DFT results

r²SCAN run on Ni (space group Fd-3m) (remark: doubtful) finished: longitudinal wave velocity of the polycrystalline aggregate = 5.939 km s⁻¹, transverse acoustic velocity vT in polycrystalline form = 3.205 km s⁻¹, ΘD (elastic) = 476.6 K [expt.: Ni (Fm-3m): longitudinal speed of sound = 5.83 km/s, transverse speed of sound = 3 km/s (approximate); Ni (phase not stated): Debye temperature = 450 K (limit as T approaches 0 K)]
PBE run on rock-salt AlN finished: calculated band-gap energy = 4.6 eV [expt.: AlN (phase not stated): band gap = 6.28 eV (5 K, direct, optical absorption)]
PBEsol run on NbTaCN (space group Pm) finished: volume = 13 Å³ per atom
PBE run on TbTe (space group P-6m2), lattice fixed to that of ZrTe finished: mean density of states in a window of roughly ±0.2 eV centred on EF = 3.200 states/eV per atom, mean magnitude of the group velocity on the Fermi surface = 0.841 10⁵ m/s, DOS spin polarization near EF = -72.04 %, maximum local spin moment = 5.862 μ_B
PET-OMat-S+D3(BJ) (machine-learned potential) run on TiSnS4 (space group P3m1) (remark: without LO-TO splitting) finished: highest optical phonon frequency at Γ = 375 1/cm
PBEsol run on ScMgS2I (space group I-4m2) (remark: without LO-TO splitting) finished: highest optical phonon frequency at Γ = 377 1/cm
CHGNet 0.3.0 (machine-learned potential) run on Pd2Ca2Ge (space group Fdd2), +1% (100) biaxial strain, out-of-plane dimension fixed finished: strain energy per atom = 1.484 meV/atom, average in-plane normal stress (+ tensile, − compressive) = 1.027 GPa
r²SCAN+D3(BJ) run on InGaAsSb (space group Pmm2) finished: calculated band-gap energy = 0.0 eV
PBEsol run on rock-salt GeS (space group Fm-3m) finished: GH = 54.26 GPa, Hill Young's modulus EH = 130.5 GPa, elastic stiffness coefficient c11 = 203.0 GPa, elastic stiffness coefficient c12 = 8.21 GPa, elastic stiffness coefficient c44 = 35.90 GPa
PW91 run on γ-TiH (space group P42/mmc), +3% biaxial strain in the (001) plane finished: volume = 10 Å³ per atom
PBE run on Cu2TiHfGe2 (space group I4mm) finished: volume = 16 Å³ per atom
HSE06@PBE run on Ga4TeSe3 (space group P3m1), -0.5% uniaxial strain along [0001] finished: calculated smallest direct gap = 1.046 eV
LDA run on wurtzite SiGe (space group P63mc) finished: calculated band-gap energy = 0.3 eV [expt.: Si0.5Ge0.5 (alloy, amorphous): optical gap = 1.43 eV (film, hydrogenated a-Si,Ge:H, about 50 at.% Ge, magnetron sputtered, Tauc plot)]
HSE06@PBE run on Pb2SSe, sheet finished: calculated smallest direct gap = 1.863 eV
SevenNet-0 (machine-learned potential) run on B1 ScN finished: volume = 11 Å³ per atom [expt.: volume = 11.46 Å³/atom (diffraction)]
LDA run on IrCdSr3O6 (space group R-3c), (0001) biaxial strain, ε = +1.6% finished: maximum local spin moment = 0.341 μ_B, average in-plane normal stress (+ tensile, − compressive) = 3.421 GPa
PBE run on NiCoHfSi2 (space group F222), I-4m2 ordered phase (remark: doubtful) finished: volume = 14 Å³ per atom
SevenNet-0 (machine-learned potential) run on Nb2LiKO6 (space group R3) finished: ΔEf = -2.4 eV/atom
PBEsol run on LiRbFBr (space group R3m) finished: volume = 22 Å³ per atom
PBEsol run on Ta3Hf5Si8 (space group Pmm2) finished: mean density of states in a window of roughly ±0.4 eV centred on EF = 0.498 states/eV per atom
LDA run on Cu3Co3Mg2C2 (space group P-4m2) finished: calculated band-gap energy = 0.0 eV
rSCAN run on TiZrSn2O6 (space group Amm2) (remark: doubtful) finished: hole effective mass mh* harmonically averaged over directions = 0.578 m_0
PBEsol run on TaOS (space group Pmn21) finished: volume = 15 Å³ per atom
PET-OMAD-S (machine-learned potential) run on IrAl3 (space group P63/mmc) finished: frequency of the lowest Γ-point optical mode (negative values denote imaginary frequencies) = 123.5 1/cm